* cubic mercury(II) telluride (HgTe) [F4̄3m]: CAM-B3LYP average volume per atom 35.3 A^3/atom; vs experiment: volume 33.70 Å³/atom (diffraction)
* tetragonal Sr₂HgGe [I4/mmm]: GGA-PBEsol average volume per atom 28.6 A^3/atom
* pyrite-type GeN₂ [Pa3̄]: r2SCAN-L average volume per atom 8.7 A^3/atom
* orthorhombic gadolinium scandium oxide, -2% uniaxial deformation along [001]: GGA-PBEsol average volume per atom 12.2 A^3/atom; vs experiment: unstrained GdScO3 (Pnma): volume 12.47 Å³/atom (diffraction)
* hexagonal La₂Zn₂GeSn [P6̄m2]: SCAN+rVV10 average volume per atom 24.2 A^3/atom
* hexagonal Mo₂GeN [P6₃/mmc]: r2SCAN+rVV10 average volume per atom 12.7 A^3/atom
* orthorhombic LiNO₂ [Imm2]: MACE-MPA-0 (machine-learned potential) average volume per atom 10.7 A^3/atom
* half-Heusler TaPtGa: SCAN average volume per atom 17.7 A^3/atom
* tetragonal Hg₂SnSiBi₄ [I4̄]: r²SCAN average volume per atom 36.2 A^3/atom
* rhombohedral WMo₆ [R3̄m]: GGA-PBEsol average volume per atom 15.4 A^3/atom
* tetragonal HfZrAuZn [P4mm]: PET-OMat-S (machine-learned potential) average volume per atom 19.2 A^3/atom
* cubic NaAu₃SnTe₄ [P4̄3m]: r²SCAN average volume per atom 32.5 A^3/atom
* MgTiCuIn [P4mm]: HSEsol average volume per atom 17.2 A^3/atom
* Mg2ZnCdSe4 [Cm], +3% biaxial strain in the (010) plane: SOGGA average volume per atom 26.3 A^3/atom
* SrLa2HfO6 [R3]: HSE average volume per atom 15.9 A^3/atom
* rhombohedral aluminium nitride (AlN) [R3m], +1.6% uniaxial deformation along [0001]: GGA-PBEsol average volume per atom 10.6 A^3/atom; vs experiment: unstrained AlN (P63mc): volume 10.43 Å³/atom (diffraction)